First-principles data

Crystal  Space group  System  Functional  Remark  Result  expt.
AlO  I4/mmm  -  HSE06  -  calculated band gap 3.70 eV  -
AgBS2  P21  -  LDA  -  lowest optical phonon at the zone centre (negative if imaginary) 53.33 cm⁻¹  -
ZrGa2-type TiAl2  -  Cu at the Al position (site 3 of 3), 1 in 24  HSE06  -  substitution energy 0.54 eV  -
HfGe2BiO8  I-4m2  -  r2SCAN  -  density of states within about 0.4 eV of the Fermi level 0.139 states/eV per atom  -
Bi2Se2Te  R3m  -  HSE06+D3  -  calculated smallest direct gap 0.829 eV  Bi2Se2Te (alloy, R-3m): band gap = 0.25 eV (ARPES at 10-80 K)
C3N2H4I  C2/m  sheet, 2 layers  MS1  -  electron effective mass 5.62 m_e  -
Co-Ni-Al compound CoNi3Al4  Cmmm  Zn at the Al position, 12.5% Zn  LDA  -  density of states within about 0.4 eV of the Fermi level 0.530 states/eV per atom; net spin moment of the cell 0.001 μB; largest spin moment on one atom 0.000 μB; spin polarisation near the Fermi level -0.20 %  -
nickel bismuth telluride (NiBiTe)  P3m1  (11-20) facet, 8.0 Å film  LDA  doubtful  density of states within about 0.2 eV of the Fermi level 0.430 states/eV per atom  -
Pd4Ge4SeS3  P1  -  PBEsol  -  volume 17.2 Å³/atom  -
magnesium mercury sulfide (MgHgS2)  R-3m  neutral S self-interstitial, 28-atom cell, from the pure elements  PET-OMAD-S (machine-learned potential)  -  formation energy 1.13 eV  -
Mg-Pd compound Mg3Pd  P63cm  -  PBEsol  -  density of states within about 0.4 eV of the Fermi level 0.428 states/eV per atom  -
damiaoite (PtIn2)  -  Mn at the Pt position, 1 in 8  OFR2  -  density of states within about 0.4 eV of the Fermi level 0.415 states/eV per atom; spin polarisation near the Fermi level -6.12 %; net spin moment of the cell 3.152 μB; largest spin moment on one atom 3.259 μB  -